First-principles data

## CrVB2 [#8]
r²SCAN results
calculated bandgap energy: 0.00 eV

## ordered Ba0.5Ca0.5Al2O4 [#6], -2.25% equibiaxial strain in (100)
SCAN results
calculated bandgap energy: 4.91 eV

## SbGaH6 [#225]
HSE06 results
calculated bandgap energy: 0.00 eV

## ordered K1.5Rb1.5H2Cl [#5]
HSE06 results
calculated bandgap energy: 4.59 eV

## FeNaH3 [#194], parallel magnetic moments
HSE06 results
calculated bandgap energy: 0.00 eV

## C10H6Cl2N2S2 [P-1], at 3 GPa
GW (G₀W₀@r2SCAN) results
calculated bandgap energy: 3.85 eV

## Co7Ag [Fm-3m], on the lattice of Rh7Ag
BEEF-vdW results
calculated bandgap energy: 0.00 eV

## SnHf4S7Se3 [#156], +2.4% [11-20] uniaxial strain
HSE06+D3 results
calculated bandgap energy: 1.24 eV

## Ti2SiMoC4 [#156], -3% equibiaxial strain in (0001)
r²SCAN results
calculated bandgap energy: 0.00 eV

## Ni3Al5 [C2/m]
r²SCAN results
calculated bandgap energy: 0.00 eV

## Ga3PdAgRhY3 [#174], +0.75% [11-20] uniaxial strain
r²SCAN results
calculated bandgap energy: 0.00 eV

## Ta2N2SO [#2]
HSE06 results
calculated bandgap energy: 1.29 eV

## CoYGe [#194], using the UCoGe cell parameters
r²SCAN results
calculated bandgap energy: 0.00 eV
observed: unstrained CoYGe (Pnma): band gap = 0 eV (a metal, no gap)

## AlS (aluminum monosulfide) [#63], using the GaS cell parameters
HSE06+D3(BJ) results
calculated bandgap energy: 1.96 eV

## Al3Cu4 [#71]
HISS results
calculated bandgap energy: 0.00 eV
observed: Al3Cu4 (monoclinic): band gap = 0 eV (metallic, no gap)

## La3AsS3 [P21/m], -1.6% uniaxial strain along [001]
SCAN0 results
calculated bandgap energy: 1.66 eV

## MnS2 (manganese disulfide) [#164]
HSE12s results
calculated bandgap energy: 0.00 eV
observed: MnS2 (Pa-3): band gap = 2.0 eV (approximate value quoted from Zhou et al.)

## Ni5CoSi3 [#119], using the CoPt5Si3 cell parameters
HSE06 results
calculated bandgap energy: 0.00 eV

## perovskite bismuth indate [#33], +1.6% [010] uniaxial strain
HSE06 results
calculated bandgap energy: 4.17 eV

## Mn3Si4 [#139], ferromagnetic (100) planes stacked antiferromagnetically
MS-B86bl results
calculated bandgap energy: 0.00 eV

## ZnCu2GeTe4 [#42]
HSE06 results
calculated bandgap energy: 0.39 eV

## HfTiZr4Si4 [P4/m], +2% biaxial strain in the (001) plane
HSE03 results
calculated bandgap energy: 0.00 eV

## Mn2Al [I4/mmm], -0.5% biaxial strain in the (110) plane
HSE06 results
calculated bandgap energy: 0.00 eV

## SrB2O4 (strontium metaborate) [#66], using the CaB2O4 cell parameters
HSE06 results
calculated bandgap energy: 7.62 eV